First-principles data

CsCl-type YRh (-0.75% [001] uniaxial strain) was studied in PET-OMAD-S (machine-learned potential), where its mean atomic volume equals 19.3 Å³/atom. When unstrained YRh (Pm-3m) is measured, the volume is 19.77 Å³/atom (diffraction).
Within PET-OMAD-S (machine-learned potential), ZrTi3Si2Ge2 in Pm, monoclinic (remark: without LO-TO splitting) is found to have a highest Γ-point phonon frequency of 432 cm⁻¹.
A 2D form of Ge4NH4Cl was studied in GGA-PBE (remark: doubtful), where its valence band maximum below the vacuum level equals 4.47 eV.
TiTa2NbC4 in P2/m (-1.6% uniaxial strain along [010]) was studied in GGA-PBE, where its d_max from C to its first coordination shell equals 2.242 Å and its mean transverse normal strain equals 0.359 %.
cubic titanium carbide was studied in GGA-PBEsol, where its unit-cell parameter a equals 4.298 Å, its theoretical density equals 5.010 g/cm³, its average nearest-neighbor distance equals 2.149 Å, its smallest first-neighbour distance of titanium equals 2.149 Å and its d_max from Ti to its first coordination shell equals 2.149 Å. Experiment gives it a = 4.329 Å (face-centred cubic) and a density of 4.93 g/cm³ (face-centred cubic, 298 K).
the lead silver zirconium telluride PbAg2ZrTe4 in Cmm2, orthorhombic (keeping the BaAg2ZrTe4 lattice) was studied in GGA-PBE, where its theoretical E_g equals 1.15 eV.
Li4Ni3TeO8 in R-3m was studied in PBE+U, where its magnetic moment equals 0.38 μB per atom.
the scandium gallium nitride Sc2GaN3 in Immm, orthorhombic (under 5 GPa) was studied in PET-OMat-S+D3(BJ) (machine-learned potential), where its mean atomic volume equals 10.5 Å³/atom.
Within GGA-PBE, wurtzite zinc oxide ([1-100], [0001] shear strain component = +1.8%) is found to have an average nearest-neighbor distance of 2.002 Å, a smallest first-neighbour distance of zinc of 2.002 Å and a d_max from Zn to its first coordination shell of 2.011 Å.
A 2D form of gallium telluride (GaTe) (biaxial strain ε_∥ = +3%) was studied in DFT-LDA (remark: without LO-TO splitting), where its highest Γ-point phonon frequency equals 283 cm⁻¹.
Within BLYP, KSrHfBiO6 in F-43m, cubic ((111) biaxial strain, ε = +1.5%) (remark: doubtful) is found to have a directionally averaged hole effective mass (harmonic mean) of 1.481 m_e.
Within revPBE+SOC, luzonite-type In0.25Ga0.75As (remark: doubtful: the gap is so narrow that the bands may be crossed or inverted) is found to have a theoretical minimum vertical band gap of 0.121 eV. Experimentally, In0.25Ga0.75As (alloy, F-43m) has a band gap of 1.18 eV (film, strained on GaAs, optical measurement).
Within GGA-PBEsol, ordered Sc0.6In0.4N in Immm, orthorhombic (under 5 GPa) is found to have a theoretical E_g of 0.93 eV.
Within r2SCAN meta-GGA, the calcium nickel oxide Ca4Ni2O7 in Cmce, orthorhombic is found to have a highest spin magnetic moment among all atomic sites of 0.870 μ_B.
Within MACE-MPA-0 (machine-learned potential), K2TaNbO6 in P4/mmm is found to have a ΔE_f of -2.70 eV atom⁻¹.
YInN2 in P21/m was studied in HSE06@PBE, where its theoretical E_g equals 1.46 eV.
NiPSe3 in R3 (-0.75% biaxial strain in the (0001) plane) was studied in r2SCAN+rVV10, where its lattice strain perpendicular to the (0001) planes equals 0.344 %.
the Ni-Ag-Pd-Sn compound Ni4AgPdSn2 in R3m, rhombohedral was studied in GGA-PBEsol, where its theoretical density equals 10.13 g/cm³, its average nearest-neighbor distance equals 2.608 Å, its unit-cell parameter a equals 4.297 Å, its c-axis length equals 21.11 Å and its average distance from the Pd site to its 8 nearest neighbors equals 2.622 Å.
GeTiO4 in Cmmm, orthorhombic was studied in PET-OMat-S (machine-learned potential), where its min. optical phonon freq. at Γ (imag. as negative) equals 72.07 cm⁻¹.
anatase titanium dioxide (under 9 GPa) was studied in r2SCAN meta-GGA, where its electron effective mass m* equals 0.57 m_e. As measured, TiO2 (anatase, I41/amd) at ambient pressure has an electron mass of 1 m_e (approximate).
the silver vanadium telluride AgVTe2 in R-3m, rhombohedral was studied in RPBE (remark: not the ground state), where its DOS within ~0.2 eV of E_F equals 0.872 states/eV per atom, its mean Fermi velocity ⟨v_F⟩ equals 1.649 10⁵ m/s, its spin polarisation near the Fermi level equals 90.90 % and its highest spin magnetic moment among all atomic sites equals 1.975 μ_B.
the lithium iridium molybdenum oxide Li2IrMoO6 in R-3, rhombohedral was studied in GGA-PBE, where its ΔE_f equals -1.64 eV atom⁻¹.
ZrAgZnC2 in I-4m2 (-2.4% biaxial strain in the (001) plane) was studied in GGA-PBE (remark: without LO-TO splitting), where its highest Γ-point phonon frequency equals 616 cm⁻¹.
Within LAK, HgZn4S3Se2 in R3m, rhombohedral is found to have an electron effective mass m* of 0.19 m_e.